In experiments on unstrained SnS2 (CdI2 type, P-3m1), the smallest direct gap is 2.88 eV (single crystal, forbidden direct transitions, optical absorption).
Q: What does PBE+D3(BJ) give for tin(IV) sulfide (SnS2) (Fd-3m) (+2.25% biaxial strain in the (001) plane)?
A: The computed lowest direct bandgap is 0.995 eV.

Q: What does GGA-PBE give for Ga5Bi (R-3m)?
A: The average volume per atom is 23.1 Å³ per atom.

Task: estimate the optB86b-vdW result for In3 O6 Sc1 (R3).
Answer: electron effective mass 0.26 m_0

Task: estimate the LDA result for Co1 Nb1 Si1 (P-62m) (+3.38% shear strain between [0001] and [1-100]).
Answer: computed bandgap energy 0.00 eV

Q: What does GGA-PBE give for MoCoSi (F-43m)?
A: The DOS within ~0.2 eV of E_F is 1.264 states/eV per atom, the average Fermi velocity is 1.809 10⁵ m/s, the spin polarization P close to the Fermi level is 52.58 %, the G_Hill is 82.01 GPa, the Hill-averaged Young's modulus is 217.1 GPa and the c11 is 309.1 GPa.

Task: estimate the HSE06@PBE result for antifluorite sodium selenide (-1% biaxial strain in the (110) plane).
Answer: computed lowest direct bandgap 2.982 eV

Q: What does PET-OMat-S (machine-learned potential) give for In1 Ni2 Sb1 (Pmma)?
A: The G_Hill is 37.68 GPa and the Hill-averaged Young's modulus is 100.8 GPa.

Task: estimate the GGA-PBEsol result for CaZnSeTe (R3m) (at 1.5 GPa).
Answer: relative volume change -2.633 %

Q: What does WC give for Co1 Pt1 W2 (Pmm2)?
A: The DOS within ~0.2 eV of E_F is 0.575 states/eV per atom and the average Fermi velocity is 4.439 10⁵ m/s.

Task: estimate the rev-vdW-DF2 result for SnGeTe4 (Cmc21) (+0.75% biaxial strain in the (010) plane).
Answer: average volume per atom 31.2 Å³ per atom

Experimentally, SO2 (phase not stated) has a density of 1.928 g/cm³ (82 K).
Q: What does GGA-PBEsol give for sulfur(IV) oxide (SO2) (P4_12_12)?
A: The density is 1.782 g/cm³, the mean nearest-neighbour (NN) spacing is 1.454 Å and the unit-cell edge length a is 5.766 Å.

Task: estimate the GGA-PBE result for Al3 Ni2 Rh1 (P-3m1).
Answer: DOS within ~0.2 eV of E_F 0.564 states/eV per atom, G_Hill 50.27 GPa, Hill-averaged Young's modulus 137.2 GPa, c11 284.8 GPa, c12 124.9 GPa and c13 96.51 GPa

Task: estimate the SevenNet-l3i5 (machine-learned potential) result for Sc2ZrAs2S2 (Pmmm) (+1.5% biaxial strain in the (010) plane).
Answer: average volume per atom 22.1 Å³ per atom

Q: What does revPBE give for WTiO4 (Cmmm) (+2% biaxial strain in the (010) plane)?
A: The average volume per atom is 11.6 Å³ per atom.

Task: estimate the HSE06@PBE result for yttrium sesquiselenide (Y2Se3) (Pnma) (+1% biaxial strain in the (001) plane).
Answer: computed lowest direct bandgap 1.187 eV

Q: What does HSE06@PBE give for Bi1 Na2 Nb1 O6 (R-3)?
A: The computed bandgap energy is 2.70 eV.

When Si3N4 (c (cubic), Fd-3m) is measured, the band gap is 4.8 eV.
Task: estimate the revPBE result for β-silicon nitride (P6_3/m).
Answer: computed lowest direct bandgap 4.493 eV

Q: What does GGA-PBE give for Fe2 Os1 P10 Si2 (P-1)?
A: The magnetization M is 0.00 μB per atom.

Task: estimate the revTPSS result for In2GaPSb2 (I-4m2) (+1% uniaxial strain along [001]).
Answer: strain energy 0.316 meV per atom and tension-positive uniaxial stress 0.482 GPa

Task: estimate the r²SCAN result for Fe1 La2 Li1 O6 (R-3) (-1.2% biaxial strain in the (0001) plane).
Answer: unit-cell edge length a 5.385 Å, lattice parameter c 13.19 Å, density 6.568 g/cm³, mean nearest-neighbour (NN) spacing 1.979 Å, min. O–1NN distance 1.839 Å and first-shell O bond distance (max.) 1.996 Å

Q: What does GGA-PBEsol give for Ag2 Au1 Bi2 (Cmce) (at 0.5 GPa)?
A: The DOS within ~0.2 eV of E_F is 0.414 states/eV per atom.

Task: estimate the GGA-PBEsol result for N2 Nb1 Ta1 (Pmma).
Answer: average volume per atom 10.4 Å³ per atom

Q: What does GGA-PBE give for manganese monosulfide (MnS) (Fm-3m)?
A: The magnetization M is 2.23 μB per atom.

Task: estimate the SevenNet-l3i5 (machine-learned potential) result for MgMnSe2 (P-4m2) (at 1 GPa).
Answer: highest zone-center phonon frequency of the computed cell 260.1 cm-1

Q: What does PET-OMat-S (machine-learned potential) give for magnesium tin nitride (MgSnN2) (P3m1)?
A: The enthalpy of formation is -0.30 eV atom⁻¹.

Task: estimate the r²SCAN result for Co3 Ir2 Si10 (R-3m) (-2.4% biaxial strain in the (010) plane).
Answer: DOS within ~0.4 eV of E_F 0.298 states/eV per atom, strain energy 15.62 meV per atom and mean in-plane normal stress in the tension-positive convention -7.796 GPa

Experimentally, Co1 Pt1 (P4/mmm) has a volume of 13.34 Å³/atom (diffraction).
Q: What does LDA give for Co1 Pt1 (Pm-3m)?
A: The average volume per atom is 12.7 Å³ per atom.

Q: What does GGA-PBE give for Ba1 Cr1 S2 (P4/nmm)?
A: The average volume per atom is 24.4 Å³ per atom.

Q: What does r²SCAN give for Hf4 Si5 W1 (R-3m) (at 3 GPa)?
A: The relative volume change is -2.117 %.

Task: estimate the MACE-MPA-0 (machine-learned potential) result for Cd2LaSbO6 (R-3).
Answer: B_0 126 GPa

Q: What does PET-OMat-S (machine-learned potential) give for Al1 Co1 Pt1 (P3m1)?
A: The enthalpy of formation is -0.33 eV atom⁻¹.

Task: estimate the r2SCAN+rVV10 result for Ag2 Au1 Ir1 Lu4 (R-3m).
Answer: DOS within ~0.2 eV of E_F 0.532 states/eV per atom